First-principles data

Compound & Space group & Case & Theory & Remark & Result & measured \\
\hline
TiSe2 & - & ultrathin sheet, parallel-stacked bilayer, Se on top of Ti & DFT (LDA) & doubtful: the gap is so narrow that the bands may be crossed or inverted & calculated band gap 0.1 eV & - \\
trigonal SnZrS2Se2 & P3m1, No. 156 & - & rev-vdW-DF2 & - & formation energy from the elements -1.0 eV/atom & - \\
trigonal Zn2Hg2Se2TeS & P3m1, No. 156 & (1,1) superlattice & rev-vdW-DF2 & - & calculated band gap 0.0 eV & - \\
HfSSe & - & sheet, two layers, parallel, S over S & rSCAN & doubtful & E_vac − E_CBM 5.2 eV & - \\
ScSbSe2Te & - & sheet, two layers, parallel, Te over Se & PBE+D3(BJ) & - & lattice parameter a 3.979 Å; avg. NN distance rNN 2.799 Å; geometric thickness (center to center of the outermost atoms) 17.17 Å; centre-to-centre interlayer spacing 10.39 Å & - \\
MoSe2 & - & sheet, two layers, parallel, Se over Se & PBE+D2 & - & E_vac − E_CBM 3.9 eV & - \\
orthorhombic AsSI & Pnma, No. 62 & - & WC & doubtful: it includes the strain energy of another functional's geometry & formation energy from the elements -0.3 eV/atom & - \\
MnP-type PdGe & Pnma, No. 62 & - & DFT (PBE) & - & lattice parameter a 5.871 Å; lattice parameter b 3.556 Å; cell length c 6.340 Å; crystallographic density Dx 8.986 g/cm^3; avg. NN distance rNN 2.519 Å; average nearest-neighbor distance around Ge (CN = 8) 2.697 Å & a = 5.8, b = 3.5 Å (powder, X-ray diffraction, on the paper's own axes) \\
HfVRe & Imma & - & BLYP & - & formation energy from the elements -0.4 eV/atom & - \\
rhombohedral MoZnSrBaO6 & R-3m, No. 166 & (2,2) superlattice & DFT (PBEsol) & - & electron effective mass m* 1.47 mₑ & - \\
Li3OCl & Pm-3m & - & MACE-MPA-0 (machine-learned potential) & - & formation energy from the elements -1.9 eV/atom & - \\
ScSbSeTe2 & - & ultrathin sheet, parallel-stacked bilayer, Te on top of Se & PBE+D3(BJ) & - & binding energy per unit area between the two layers 0.447 J m⁻² & - \\
cubic Cd2Hf & Fd-3m, No. 227 & - & PET-OMat-S (machine-learned potential) & - & average volume per atom 21 Å^3/atom & - \\
monoclinic Na2Sb2S3Te & Cm, No. 8 & - & DFT (PBE) & - & formation energy from the elements -0.6 eV/atom & - \\
trigonal PdCoFe & P3m1, No. 156 & - & PET-OMat-S (machine-learned potential) & - & average volume per atom 13 Å^3/atom & - \\
CuAu-ordered Ga2PAs & - & - & GFN1-xTB (tight binding) & - & stiffness matrix element C44 40.27 GPa; Poisson's ratio (Voigt–Reuss–Hill average) 0.279; calculated Vickers hardness (empirical relation) 4.929 GPa; polycrystalline longitudinal sound velocity 4.923 km/s; vt (polycrystal) 2.726 km/s; elastic Debye temperature θD 317.1 K & - \\